DFT results

- Na3GdBr6 in R3: DFT (LDA) net spin moment 0.70 μ_B/atom
- H2NiO2 in P-3m1, no. 164, initial structure: P-3m1: DFT-HSE06 net spin moment 0.40 μ_B/atom
- SnV4Pb5O15 in Cm, no. 8: PBE+U net spin moment 0.00 μ_B/atom
- Al2AgCo in P4/mmm, no. 123, -2% biaxial strain parallel to (001): DFT-PBEsol net spin moment 0.11 μ_B/atom
- MnAs in P63/mmc: DFT (LDA) net spin moment 0.97 μ_B/atom; vs lab value: saturation moment per atom 1.7 μB (NiAs type, extrapolated to 0 K, magnetization)
- AuFe2Mn in Pmm2, no. 25: DFT-PBE (remark: not the ground state) net spin moment 2.20 μ_B/atom
- Co2Rh in P-3m1, no. 164: PW91 net spin moment 1.34 μ_B/atom
- PdCuNa4F8 in P-1, no. 2, -1.2% biaxial strain parallel to (001): DFT-r2SCAN net spin moment 0.07 μ_B/atom
- La2CrFeO6 in P4/mmm: vdW-DF-cx (remark: not the ground state) net spin moment 0.59 μ_B/atom
- Cu7Co2Fe3 in P-4m2, no. 115, at p = 16 GPa: DFT-r2SCAN net spin moment 1.01 μ_B/atom
- Ni3Pt2Fe3 in P4mm, no. 99: DFT-PBEsol net spin moment 1.38 μ_B/atom
- AlNiLa2O6 in P4/mmm, no. 123: DFT-PBEsol (remark: doubtful) net spin moment 0.04 μ_B/atom
- CoPdCuIn in F-43m, on the lattice of CoNiCuIn: DFT-r2SCAN net spin moment 0.41 μ_B/atom
- Ru3Ga in P63/mmc: DFT (LDA) net spin moment 0.00 μ_B/atom
- Co in Fd-3m: WC net spin moment 1.72 μ_B/atom; vs lab value: Co (fcc): saturation moment per atom 1.75 μB (total moment, extrapolated to 0 K from data above 722 K, magnetisation)
- NbFeBa2O6 in Amm2, no. 38, -1.6% biaxial strain parallel to (001): DFT-PBE net spin moment 0.41 μ_B/atom
- FeMnTe2 in P-3m1, no. 164: DFT-PBEsol net spin moment 1.20 μ_B/atom
- pyrochlore Ti2Gd2O7: PBE+U net spin moment 1.27 μ_B/atom
- AlCo in R-3m, no. 166, FM state: DFT-PBEsol net spin moment 0.35 μ_B/atom
- CoRuTaTi in P4mm, no. 99: DFT (LDA) net spin moment 0.00 μ_B/atom
- cubic perovskite CoSrO3, -1.6% biaxial strain parallel to (001): SCAN net spin moment 0.53 μ_B/atom; vs lab value: CoSrO3 (Pm-3m): net moment 0.5 μB/atom (on a bulk sample)
- CuBaB2O5 in C2, no. 5: PBE+D3 net spin moment 0.11 μ_B/atom
- Ti3TaO8 in C222, no. 21: DFT (LDA) net spin moment 0.02 μ_B/atom
- MnTe in P6_3/mmc, no. 194, +1% biaxial strain parallel to (0001): DFT-r2SCAN net spin moment 0.00 μ_B/atom
- GaPtMn in P6_3/mmc, no. 194, -2.4% biaxial strain parallel to (0001): TPSS net spin moment 1.09 μ_B/atom; vs lab value: unstrained GaPtMn (P63/mmc): saturation moment per atom 1.1 μB (single crystal, 2 K, SQUID-VSM magnetometry)
- CaCu5-type Ni5Y, +3% biaxial strain parallel to (0001): TPSS net spin moment 0.24 μ_B/atom
- CrZrN2 in P4/mmm, no. 123: PW91 net spin moment 0.71 μ_B/atom
- MnTiSi2 in Pmn2_1, no. 31: DFT-PBEsol net spin moment 0.23 μ_B/atom
- Co4Nb2O9 in P-3c1: PBE+U net spin moment 0.00 μ_B/atom
- RbMnSb in P4/nmm, on the lattice of CsMnSb: DFT-PBEsol net spin moment 0.00 μ_B/atom
- TaMnP2 in P-3m1, no. 164, keeping the MnVP2 lattice: PW91 net spin moment 0.37 μ_B/atom
- RuTiO4 in Cmmm: DFT-r2SCAN net spin moment 0.33 μ_B/atom